formula  space group  case  method  result  observed
tetragonal IrSi<sub>4</sub>O<sub>10</sub>  P4/ncc, No. 130  constrained to the CoSi<sub>4</sub>O<sub>10</sub> lattice  LDA+U  largest spin moment on one atom 1.730 μB  -
tetragonal MnCu<sub>2</sub>GeS<sub>4</sub>  I-42m, No. 121  -  r²SCAN  largest spin moment on one atom 4.323 μB; median energy of the optical transitions 4.913 eV  MnCu2GeS4 (Pmn21): ordered moment 4.3 μB (for Mn, neutron diffraction)
rhombohedral NiPbC<sub>2</sub>O<sub>6</sub>  R-3m, No. 166  -  GGA-PBEsol  largest spin moment on one atom 1.602 μB  -
Y2CoWO6  R-3  -  HSE  largest spin moment on one atom 2.020 μB  -
orthorhombic Mn<sub>2</sub>CaO<sub>5</sub>  Pmmn, No. 59  -  r²SCAN  largest spin moment on one atom 2.689 μB  -
monoclinic Fe<sub>2</sub>P<sub>2</sub>O<sub>7</sub> (ferrous pyrophosphate)  C2/m, No. 12  -  DFT-LDA  largest spin moment on one atom 3.590 μB  -
monoclinic ZrCr<sub>2</sub>S<sub>4</sub>  C2/m, No. 12  magnetic moments reversed on every other (001) plane  r²SCAN  largest spin moment on one atom 3.273 μB; energy relative to the ferromagnetic start 47.83 meV per Cr atom  -
tetragonal InPt<sub>2</sub>Cr  P4/mmm, No. 123  ε<sub>biax</sub> = -2.4% in the (001) plane  r²SCAN  largest spin moment on one atom 3.749 μB; energy relative to the unstrained cell 12.16 meV/atom; mean in-plane stress, positive in tension -5.482 GPa  -